Compound & Space group & System & expt. & Functional & Remark & Calculated band gap [eV] \\
\hline
Nb2O5 & Pmmn & - & Nb2O5 (U3O8 type): band gap = 3.3 eV & LDA & doubtful & 2.0 \\
VPO$_{5}$ & P4/nmm, #129 & - & - & PBE & - & 1.5 \\
In$_{3}$Ru & P4$_{2}$/mnm, #136 & under uniaxial strain of -1.5% in the [110] direction & - & PBE & - & 0.2 \\
NiRh$_{5}$Ti$_{4}$ & P4/mmm, #123 & - & - & r2SCAN & - & 0.0 \\
W3Ti2 & Fmmm & - & - & PBE & - & 0.0 \\
Zr$_{2}$SrBaO$_{6}$ & P4/mmm, #123 & at 6 GPa & - & HSE06@PBE & - & 5.2 \\
zircon-type ScPO$_{4}$ & I4$_{1}$/amd, #141 & ε$_{biax}$ = -1% in the (001) plane & unstrained ScPO4 (I41/amd): optical gap = 7.5 eV (powder, exciton peak in VUV luminescence excitation spectrum) & rSCAN & - & 5.3 \\
SnGe3Si2N8 & Pm & - & - & HSE06 & - & 3.5 \\
rutile TiO$_{2}$ & P4$_{2}$/mnm, #136 & - & band gap = 3.0 eV (rutile) & HSE06 & - & 3.3 \\
MgCNi3 & Pm-3m & -2.4% biaxial strain in the (001) plane, other dimensions held & unstrained MgCNi3 (Pm-3m): band gap = 0 eV (a metal, no gap) & PBEsol & - & 0.0 \\
wurtzite MgS & P6$_{3}$mc, #186 & ε$_{biax}$ = +0.8% in the (0001) plane & - & PBE0@PBE & - & 5.1 \\
MgZnO2 & P3m1 & - & Mg0.5Zn0.5O (alloy): band gap = 4.5 eV (film) & HSEsol & - & 3.4 \\
In2GaN3 & P3m1 & - & - & HSE06 & - & 0.7 \\
c-BAs & - & at 3 GPa & BAs (cubic (zinc blende), F-43m) at ambient pressure: band gap = 1.82 eV (single crystal, 300 K, UV-visible absorption) & PBEsol & - & 1.1 \\
Ga$_{2}$Sc$_{2}$YN$_{5}$ & R3m, #160 & using the YSc$_{2}$In$_{2}$N$_{5}$ cell parameters & - & rSCAN & - & 1.4 \\
Cd$_{2}$BaP$_{2}$ & P$\bar{3}$m1, #164 & ε$_{biax}$ = +0.8% in the (0001) plane & unstrained Cd2BaP2 (P-3m1): band gap = 1.46 eV (powder, photoluminescence) & GLLB-SC & - & 1.3 \\
luzonite-type Ga$_{0.75}$Al$_{0.25}$As & - & at 2 GPa & Ga0.75Al0.25As (alloy, F-43m): band gap = 1.81 eV (film, 300 K, direct, reflectivity) & HSE06 & - & 1.9 \\
AlNaCs$_{2}$Cl$_{6}$ & Fm$\bar{3}$m, #225 & - & - & r2SCAN & - & 4.9 \\
Pb$_{3}$GeO$_{4}$ & Cm, #8 & using the Sn$_{3}$GeO$_{4}$ cell parameters & - & HSE06@PBE & - & 2.3 \\
Hf3TaTi4Si8 & Pm & - & - & WC & - & 0.0 \\
Ca4CI4 & I4/mmm & - & - & PBE & doubtful: so small a gap may close between the k-points & 0.1 \\
GeO2 & P6222 & at 6 GPa & GeO2 (rutile, P42/mnm) at ambient pressure: band gap = 4.68 eV & r2SCAN+D3(BJ) & - & 4.4 \\
Al$_{3}$GaSb$_{2}$As$_{2}$ & Pm, #6 & - & - & HSE06@PBE & - & 1.0 \\
MgCd2Zn5Te8 & P3m1 & - & - & PBEsol & - & 0.8 \\